We ran MACE-MPA-0 (machine-learned potential) on Re3PtS4Te4 (space group R3m) and found that its elastic constant C44 is 13.25 GPa, its Poisson's ratio (Hill average) is 0.308, its longitudinal speed of sound in a polycrystal is 2.902 km/s, its transverse speed of sound in a polycrystal is 1.527 km/s and its elastic Debye temperature is 178.3 K.
When MgHgCdS3 (space group P3m1) is calculated with PBEsol, the theoretical smallest direct gap is 0.694 eV.
We ran HSE06 on RhLi7 (space group Fm-3m) (sheared by +3.38% between the [001] and [110] axes) and found that its density of states within about 0.2 eV of the Fermi level is 0.318 states/eV per atom, its energy relative to the unstrained cell is 0.636 meV/atom and its shear stress is 0.460 GPa.
We ran r²SCAN+D3(BJ) on Ga3AlPSb3 (space group R3m) and found that its theoretical band gap is 0.0 eV.
We ran r2SCAN on K3MoS4 (space group I-43m) and found that its lattice constant a is 7.695 Å, its density is 2.489 g/cm³ and its mean distance to the nearest neighbour is 2.583 Å.
We ran optPBE-vdW on BaLa2O2 (space group I4/mmm) (biaxial ε_∥ = +2%, (110) plane) and found that its volume is 35 Å³/atom.
When NpPSe (space group P4/nmm) is calculated with PET-OMat-S (machine-learned potential), the elastic constant C44 is 40.96 GPa, the Poisson's ratio (Hill average) is 0.262, the longitudinal speed of sound in a polycrystal is 3.726 km/s, the transverse speed of sound in a polycrystal is 2.115 km/s and the elastic Debye temperature is 254.3 K.
We ran HISS on zinc blende ZnTe and found that its volume is 28 Å³/atom. Experiment gives it a volume of 28.22 Å³/atom (diffraction).
We ran r2SCAN on Al2TiO5 (space group Pnnm) (+3% biaxial strain in the (010) plane) and found that its mean in-plane stress, positive in tension is 8.006 GPa.
When Mg3La4Sn (space group R-3m) is calculated with PBEsol, the volume is 30 Å³/atom.
We ran GFN1-xTB (tight binding) on 1T-NbS2 (space group P-3m1) ([11-20] axis strained uniaxially by -1%) and found that its theoretical band gap is 0.0 eV. As measured, unstrained NbS2 (2H, P63/mmc) has a band gap of 0 eV (a metal, no gap).
We ran r2SCAN on Y2ZrO2 (space group I4/mmm) (in the unit cell of La2ZrO2) and found that its density of states within about 0.2 eV of the Fermi level is 0.921 states/eV per atom.
We ran BEEF-vdW on MgSc2CSn (space group P4/mmm) and found that its volume is 18 Å³/atom.
When Zn3SnSi2O8 (space group C2/m) is calculated with r2SCAN, the formation energy is -2.0 eV/atom.
When Rh6PdCu (space group C2/m) is calculated with PBEsol, the theoretical band gap is 0.0 eV.
We ran r2SCAN on In3GaBSb5 (space group R3m) (uniaxial ε_[0001] = -3%, ε_⊥ = 0) and found that its density of states within about 0.2 eV of the Fermi level is 0.077 states/eV per atom, its energy relative to the unstrained cell is 9.933 meV/atom and its uniaxial stress, positive in tension is -3.467 GPa.
We ran WC on B2 MnPd (space group Pm-3m) (biaxial ε_∥ = -1%, (111) plane) (remark: not the ground state; doubtful) and found that its mean Fermi velocity is 4.879 10⁵ m/s.
When Sc2S2Te (space group P-3m1) is calculated with SOGGA, the formation energy is -1.6 eV/atom.
We ran r2SCAN on HfZrS3Te (space group P3m1) (remark: doubtful: it includes the strain energy of another functional's geometry) and found that its formation energy is -1.6 eV/atom.
We ran v2-sregTM on Ta7VC4 (space group Pm) and found that its density of states within about 0.4 eV of the Fermi level is 0.300 states/eV per atom.
We ran PBEsol on LaFeSe3 (space group Pnma) (ferromagnetic (010) planes stacked antiferromagnetically) and found that its volume is 22 Å³/atom.
We ran WC on HfZrPdS6 (space group P1) (-2% biaxial strain in the (010) plane) (remark: doubtful) and found that its hole mass (harmonic mean over directions) is 0.914 m_e.
We ran HSE06 on Pd10SeS7 (space group P1) (-2% uniaxial strain along [010]) and found that its density of states within about 0.4 eV of the Fermi level is 0.319 states/eV per atom.
When Rh3Te2 (space group R32) is calculated with HSEsol, the density of states within about 0.2 eV of the Fermi level is 0.444 states/eV per atom.